Formula	Space group	Case	Functional	Calculated energy gap [eV]	measured
ZrTiVN3	P3m1, no. 156	(11-20)-plane biaxial strain: -4.5%	PBEsol	0.00	-
CsCl-type cesium bromide	-	(110)-plane biaxial strain: -1.6%	HSE06	5.55	unstrained CsBr (Pm-3m): band gap = 7.3 eV